Calculated properties

| Crystal | Symmetry | Case | Method | Remark | Mean electron mass [m_e] | measured |
|---|---|---|---|---|---|---|
| SnCaO3 | R-3 | under 9 GPa pressure | DFT-PBEsol | - | 0.38 | - |
| TiMg2SiO6 | R3 | - | DFT-PBE | - | 2.11 | - |
| zinc-blende GaN | F-43m | - | DFT-PBEsol | - | 0.16 | electron mass = 0.15 m_e (zincblende, band edge) |
| Sn2AsBr | Pmn21 | ε_biax = +2% in the (010) plane, all other strains zero | DFT (LDA) | doubtful | 0.23 | - |
| zinc-blende AlP | F-43m | - | DFT-PBE | - | 0.33 | - |
| Hf2LaKO6 | P4/mmm | - | DFT (LDA) | - | 0.54 | - |
| ordered LiCl0.75Br0.25 | Cmmm | - | DFT-r2SCAN | - | 0.47 | - |
| Pb4Sn2P2O13 | Imm2 | - | DFT-PBEsol | - | 0.23 | - |
| ordered Mg0.25Zn0.75Te | P3m1 | - | DFT-PBEsol | - | 0.09 | - |
| ordered Si0.5Ge0.5 | P21/m | (001)-plane biaxial strain: +2% | DFT (LDA) | doubtful | 0.29 | - |
| SnTiBa2O6 | P4/mmm | - | DFT (LDA) | doubtful | 0.64 | - |
| GeBi3SbTe7 | P3m1 | +2.4% biaxial strain in the (0001) plane, other dimensions held | DFT (LDA) | - | 0.12 | - |
| ordered InTe0.5Se0.5 | Cm | (001)-plane biaxial strain: -1.2% | PBE+D3(BJ) | - | 0.07 | - |
| LaBiAl2O6 | P4/mmm | - | LAK | - | 0.46 | - |
| GaInO3 | Cm | ε_biax = +3.6% in the (001) plane, all other strains zero | DFT-PBEsol | - | 0.16 | - |
| ordered In0.5Ga0.5P | P3m1 | - | DFT-PBE | - | 0.07 | In0.5Ga0.5P (alloy, F-43m): electron mass = 0.092 m_e (film, optically detected cyclotron resonance) |